{"formula": "BrCl₂Rb₃", "sg": "P-6m2, #187", "xc": "r2SCAN", "remark": "doubtful", "hole mass (harmonic mean over directions) [m_e]": 2.745}
{"formula": "Ge₂Si₂Ti₃Zr", "sg": "Pmmm, #47", "xc": "PBE", "density [g/cm³]": 5.546, "mean distance to the nearest neighbour [Å]": 2.654, "lattice constant a [Å]": 3.749, "lattice constant b [Å]": 4.561, "lattice constant c [Å]": 7.638, "mean distance from the Zr site to its 12 nearest neighbours [Å]": 2.896}
{"formula": "S₂Ti", "sg": "P-3m1, #164", "xc": "GFN1-xTB (tight binding)", "remark": "doubtful: it relaxed to a cell whose proportions differ from the given one's by over 8%", "density of states within about 0.2 eV of the Fermi level [states/eV per atom]": 0.349, "mean Fermi velocity [10⁵ m/s]": 1.012}
{"formula": "NbRu₂Si₂Zr", "sg": "Pm, #6", "case": "P = 6 GPa", "xc": "PBEsol", "density of states within about 0.4 eV of the Fermi level [states/eV per atom]": 0.612}
{"formula": "AlGaN₂", "sg": "C2/m, #12", "xc": "rev-vdW-DF2", "mean distance from the Ga site to its 3 nearest neighbours [Å]": 1.850}
{"formula": "As₂CoEuMn", "sg": "I-4m2, #119", "case": "-1.2% strain applied along the [110] axis", "xc": "PBEsol", "magnetic moment [μB/atom]": 1.39}
{"formula": "B1 ClLi", "case": "(001) in-plane biaxial strain of +2%", "xc": "r2SCAN", "remark": "doubtful", "volume [Å³/atom]": 16.8, "experimental value": "unstrained ClLi (Fm-3m): volume = 17.00 Å³/atom (diffraction)"}
{"formula": "GeO₄Sn", "sg": "P-6m2, #187", "xc": "PBEsol", "volume [Å³/atom]": 24.6}